compound  symmetry  system  method  remark  result  experimental value
HfSiC2  Pmn21  -  DFT-HSE06  doubtful: it includes the strain energy of another functional's geometry  formation energy from the elements -0.27 eV atom⁻¹  -
ilmenite-type ZnSiO3  R-3  -1.5% uniaxial strain along [1-100]  DFT-r2SCAN  -  E_strained − E_unstrained 2.280 meV per atom; uniaxial normal stress (compression negative) -5.369 GPa  -
ordered HgSe0.75Te0.25  R3m  -  PET-OMat-S (machine-learned potential)  -  bulk modulus B 38 GPa  -
Sn3P4  P-43m  -  PET-OMat-S (machine-learned potential)  -  cell volume per atom 25.8 Å^3/atom  -
Sr2Bi2O7  Imma  (010) biaxial strain, ε = -0.5%  MACE-MPA-0 (machine-learned potential)  -  lowest zone-center optical phonon frequency (negative if imaginary) 50.70 cm-1  -
AlB2N3  Cmc21  under 8 GPa pressure  DFT-r2SCAN  -  computed band gap E_g 4.94 eV  -
GaS  R-3m  shear strain of +2.25% between the [1-100] and [0001] directions  N12-SX  -  computed band gap E_g 2.62 eV  GaS (3-layer polytype, R-3m): band gap 2.55 eV (film, room-temperature photoluminescence)
VRuNi2  P4/mmm  -  DFT-HSE06  -  second-order elastic constant C13 182.3 GPa; second-order elastic constant C33 410.2 GPa; second-order elastic constant C44 157.0 GPa; isotropic Poisson ratio (VRH) 0.297; polycrystalline longitudinal sound velocity 6.678 km s⁻¹; polycrystalline transverse sound velocity 3.590 km s⁻¹  -
Na3AgBr3I  Cm  -  DFT-r2SCAN  -  formation energy from the elements -1.41 eV atom⁻¹  -
SrY2Ag2Au  I4mm  -  DFT-r2SCAN  -  cell volume per atom 25.1 Å^3/atom  -
MgSc2Cd  P4/mmm  -  DFT-r2SCAN  -  lowest zone-center optical phonon frequency (negative if imaginary) 76.63 cm-1; ab-plane electron-phonon resistivity at 300 K 42.12 micro-ohm cm; ρ_c (phonon-limited, 300 K) 23.48 micro-ohm cm; EPC constant λ 0.485; mean free path of electrons at 300 K 5.534 nm  -
ordered NaBr0.5Cl0.5  P4/mmm  1/1 SL  DFT-r2SCAN  -  density ρ 2.786 g cm⁻³; mean NN distance 2.885 Å; unit-cell edge length a 4.080 Å; lattice constant c 5.776 Å; mean Br–neighbor distance (6 nearest neighbors) 2.886 Å; mean Cl–neighbor distance (6 nearest neighbors) 2.886 Å  -